Calculated properties

| formula | symmetry | case | functional | volume [Å³ per atom] | measured |
|---|---|---|---|---|---|
| Na2YBiO4 | P2/m | at 2.5 GPa | HSE12 | 13.9 | - |
| wurtzite gallium mononitride | - | ε_[11-20] = +2.4%, uniaxial | HSE | 11.5 | unstrained GaN (P63mc): volume 11.52 Å³/atom (diffraction) |
| Ni3Sn | P63/mmc | - | r2SCAN+rVV10 | 12.4 | volume 12.89 Å³/atom (diffraction) |
| monoclinic Al2As2Ga2SeSn | C2 | - | PET-MAD-S 1.6 (machine-learned potential) | 24.8 | - |
| monoclinic Pb3Se4Sn | C2/m | - | HSE | 28.9 | - |
| monoclinic Ge2Mg3O6Zn | Pm | - | r2SCAN+rVV10 | 11.8 | - |
| orthorhombic AlNi4Y | Cmmm | - | PET-OMat-S (machine-learned potential) | 14.1 | - |
| orthorhombic AsB5N2P2 | Imm2 | - | r²SCAN | 9.5 | - |
| CaZn2Al2 | P4/nmm | - | r2SCAN+SOC | 19.2 | - |
| SnBi2Se2Te2 | R3m | +0.8% biaxial strain in the (0001) plane | rVV10 | 32.8 | - |
| alpha-quartz silicon(IV) oxide | P3_121 | - | rigid-ion Morse (force field) | 12.7 | volume 12.58 Å³/atom (298 K, diffraction) |
| cubic SrSnO3 (strontium tin oxide) | Pm-3m | 10 GPa | MACE-MPA-0 (machine-learned potential) | 13.1 | SrSnO3 (Pnma) at ambient pressure: volume 13.13 Å³/atom (diffraction) |